First-principles data

According to HSE06, Sc2CdS4 thiospinel has a lattice constant a of 10.782 Å. As measured, Sc2CdS4 (Fd-3m) has a = 10.733 Å (spinel).
According to LDA, LaB6 (lanthanum boride) (Pm-3m) has a lattice constant a of 4.098 Å. Experimentally, it has a = 4.156 Å (cubic hexaboride).
According to PBE0, orthorhombic Fe7C3 (Pnma) (remark: it relaxed far from the starting structure) has a spin moment of Fe of 2.91 μB.
According to B3LYP, hexagonal Pd2Ge (P-62m) has a formation energy of -0.54 eV per atom.
According to optB86b-vdW, cyanospinel K2HgC4N4 has a bulk modulus of 18 GPa.
According to revPBE+D3, Tl3CuNb2Se12 (thallium copper niobium selenide) (P21/c) (remark: D3 may have made this false) has a formation energy of -0.41 eV per atom.
According to G₀W₀@r²SCAN, Li2WO3(TeO3) (P21/c) (on the r2SCAN structure) has a theoretical least direct gap of 5.86 eV.
According to BLYP, Li3BO3 (P21/c) has a volume of 9.1 Å³ per atom. Experimentally, Li3BO3 (P21/c) has a volume of 8.74 Å³/atom (diffraction).
At the revPBE+D3 level, NaBrO3 (P213) shows a lattice constant a of 6.749 Å. As measured, it has a = 6.705 Å (cubic, 300 K).
According to LAK, CaGeO3 perovskite (Pnma) has a volume of 10.6 Å³ per atom. In the lab, it shows a volume of 10.32 Å³/atom (diffraction).
At the r²SCAN+rVV10 level, zinc-blende InP (F-43m) shows a static dielectric constant of 12.5. When it is measured, the static permittivity is 12.5 (300 K).
According to optB88-vdW, CsErZnSe3 (cesium erbium zinc selenide) (Cmcm) has a lattice constant a of 4.132 Å, a lattice constant b of 15.823 Å and a lattice constant c of 10.863 Å. Experimentally, it has a = 4.117, b = 15.816, c = 10.857 Å (153 K, diffraction, on the paper's own axes).
At the r²SCANh level, ilmenite TiNiO3 (remark: without LO-TO splitting) shows a highest zone-center phonon of 721 cm⁻¹. As measured, TiNiO3 (R-3) has a highest zone-centre phonon of 705 cm⁻¹ (powder, Raman spectroscopy).
At the PBEsol level, monticellite (MgCaSiO4) shows a bulk modulus of 107 GPa. In experiments on it, the bulk modulus is 113 GPa (monticellite, 300 K).
According to PBEsol, orthorhombic MoO3 (remark: without LO-TO splitting) has a highest zone-center phonon of 1037 cm⁻¹. In experiments on it, the highest zone-centre phonon is 995 cm⁻¹ (α, orthorhombic, powder, Raman-active modes only, Raman scattering).
At the TASK level, wolframite-type WMnO4 (using the r2SCAN+U-optimized structure) shows a theoretical band gap of 2.54 eV.
At the PBE+D3 level, SnNb2C MAX phase shows a formation energy of -0.49 eV per atom.
At the rev-vdW-DF2 level, CuSe3Br (Pmna) shows a volume of 25.0 Å³ per atom. In the lab, CuSe3Br (Pmna) shows a volume of 24.80 Å³/atom (diffraction).
At the G₀W₀@r²SCAN level, chalcopyrite AlAgS2 (I-42d) (r2SCAN-optimized structure) shows a theoretical band gap of 3.50 eV. In experiments on it, the band gap is 3.13 eV (chalcopyrite).
At the SCAN level, Tl4Nb2S11 (P-1) shows a lattice constant a of 7.908 Å, a lattice constant b of 8.962 Å, a lattice constant c of 13.324 Å, a cell angle α of 72.21 degrees, a cell angle β of 88.81 degrees and a cell angle γ of 85.49 degrees.
According to PBEsol, C15 Fe2Gd (Fd-3m) has a spin moment of Gd of 7.20 μB and a spin moment of Fe of 1.77 μB.
According to HSE06, B1 CaO has a Debye temperature of 670 K. When it is measured, the Debye temperature is 674.9 K (rock salt, single crystal, 298 K, from elastic constants, Hill average from single-crystal constants).
At the BEEF-vdW level, farringtonite Mg3P2O8 shows a lattice constant a of 5.128 Å, a lattice constant b of 8.376 Å, a lattice constant c of 8.971 Å and a cell angle β of 120.55 degrees. As measured, it has a = 5.079 Å (298 K, powder XRD, on the paper's own axes).
According to PET-OMATPES (a learned potential that was trained on r²SCAN), at its own relaxed structure and not DFT's, intermetallic Rh2FeSn (I4/mmm) has a formation energy of -0.37 eV per atom.